triclinic AuTiCl6 (P-1, no. 2); rVV10; magnetization M 0.09 μB/atom
tetragonal In3Ti (I4/mmm, no. 139); optB88-vdW; cell volume per atom 21.8 A^3/atom
B19 PdTi (Pmma, no. 51); r2SCAN; lowest optical phonon frequency at Γ (imaginary shown as negative) 78.63 1/cm
NaAg4I5 (I4/mmm); GFN1-xTB (tight binding); cell volume per atom 29.2 A^3/atom
ilmenite-type MnMgO3; HSE06 (remark: not the ground state); maximum site-projected spin moment 2.755 Bohr magnetons; vs experimental value: ordered moment 2.527 μB (for Mn, 3 K, powder neutron diffraction)
Sc2ZrIn (P4/mmm), +2% biaxial strain in the (001) plane, other dimensions held; LDA; calculated Eg 0.00 eV
tetragonal PdRuZr4 (P4/mmm, no. 123); TM; electronic density of states near the Fermi level (within about 0.2 eV) 0.819 states/eV per atom
rhombohedral PbIn2Cl6 (R3, no. 146); PBEsol; ΔHf -1.09 eV/atom
tetragonal WHf2Sb (P4/mmm, no. 123); HSE06; electronic density of states near the Fermi level (within about 0.2 eV) 0.632 states/eV per atom; average vF 4.296 10⁵ m/s
tetragonal Cu2Mg2Ca (I4/mmm, no. 139); PBEsol (remark: without LO-TO splitting); ω_max(Γ) 298 1/cm
rhombohedral CuInSe2 (R-3m, no. 166); optPBE-vdW; cell volume per atom 27.8 A^3/atom; vs experimental value: CuInSe2 (I-42d): volume 24.30 Å³/atom (293 K, diffraction)
MgTe (F-43m); r2SCAN; highest zone-center phonon frequency of the computed cell 284.6 1/cm
rhombohedral ordered Sn1.5Ge0.5O3 (R3, no. 146); HSE06; calculated Eg 3.48 eV
rhombohedral ordered Si0.5Sn0.5 (R-3m, no. 166), +0.5% uniaxial strain parallel to [0001]; LAK; calculated Eg 0.00 eV
BaAg2Si2 (I4/mmm), -2% biaxial strain in the (110) plane; optB88-vdW; electronic density of states near the Fermi level (within about 0.2 eV) 0.382 states/eV per atom; strain-induced change in total energy 6.764 meV atom⁻¹; half-trace of the in-plane stress tensor (compression negative) -2.446 GPa
orthorhombic HgCd2S2Te (Imm2, no. 44), under biaxial strain of +1.5% in the (010) plane; HSE06; cell volume per atom 29.0 A^3/atom
trigonal SnInBaH (P3m1, no. 156); mBEEF; cell volume per atom 27.2 A^3/atom
orthorhombic ordered Al0.25Ga0.75N (Amm2, no. 38); LDA; calculated Eg 2.45 eV; vs experimental value: Al0.25Ga0.75N (alloy, amorphous): optical gap 4.1 eV (film, from transmission cutoff near 300 nm, UV-visible transmission)
triclinic TlHSe (P-1, no. 2); r2SCAN+D3(BJ); cell volume per atom 25.8 A^3/atom
trigonal Ni2AlCo3 (P3m1, no. 156); r2SCAN+rVV10; magnetization M 1.05 μB/atom
anti-ThCr2Si2-type BiGd2O2, ε = +1% along [001], all other strain components zero; PBEsol+SOC; magnetization M 2.77 μB/atom
BaAg2Ge3 (P6/mmm); PBEsol (remark: without LO-TO splitting); ω_max(Γ) 192 1/cm
orthorhombic BAlAs2 (Pmm2, no. 25), under biaxial strain of -1.5% in the (001) plane; HSE06; cell volume per atom 17.5 A^3/atom
hexagonal Sc3Si5 (P-62m, no. 189); MACE-MPA-0 (machine-learned potential) (remark: without LO-TO splitting); ω_max(Γ) 365 1/cm
monoclinic Y2CaF8 (C2/m, no. 12); HSE06; calculated direct gap Eg,dir 9.305 eV
orthorhombic GaMn5 (Cmmm, no. 65); PBEsol; longitudinal sound speed in the polycrystalline material 6.470 km s⁻¹; transverse sound velocity vt of the polycrystalline aggregate 3.430 km s⁻¹; Debye temperature (elastic) 511.5 K
orthorhombic SrB2Te4 (Cccm, no. 66); r2SCAN; lowest optical phonon frequency at Γ (imaginary shown as negative) 40.22 1/cm; lattice thermal conductivity (κxx + κyy + κzz)/3 at 300 K 2.819 W m-1 K-1; isotopically pure lattice thermal conductivity κ_pure at 300 K, averaged over x, y and z 2.928 W m-1 K-1
cubic YNa3O3 (Pm-3m, no. 221); HSE06; calculated direct gap Eg,dir 3.187 eV; hole effective mass (harmonic mean over directions) 0.761 m0
orthorhombic AuSi (Immm, no. 71); LDA; calculated Eg 0.00 eV
orthorhombic ordered Mg0.75Cd0.25O (Pmmm, no. 47), +0.75% uniaxial strain parallel to [100]; DD-RSH-CAM; calculated Eg 5.00 eV
rhombohedral LuLaMgSiO6 (R3, no. 146); r2SCAN; cell volume per atom 10.7 A^3/atom
trigonal Pb2P2Te5 (P-3m1, no. 164); r2SCAN+rVV10; calculated direct gap Eg,dir 0.494 eV